Calculated properties

formula & symmetry & case & theory & result & measured \\
\hline
AuZnGa & P31m & In-for-Au substitution (next to 6 Ga and 3 Zn), site fraction 1/9 & optB88-vdW & electronic density of states near the Fermi level (within about 0.4 eV) 0.314 states/eV per atom & - \\
orthorhombic PtSi & Pnma & Sb substituting for Si, 25% Sb & DFT (PBEsol) & electronic density of states near the Fermi level (within about 0.4 eV) 0.308 states/eV per atom & - \\
ordered Cd$_{0.5}$Zn$_{0.5}$Te (11$\bar{2}$0) & R3m & 4.5-Å-thick slab & PBE0@PBE & conduction band minimum below the vacuum level 2.79 eV & - \\
CeSi (cerium monosilicide) & Pnma & - & PET-OMat-S (machine-learned potential) & cell volume per atom 23.3 Å3/atom & volume = 24.42 Å³/atom (diffraction) \\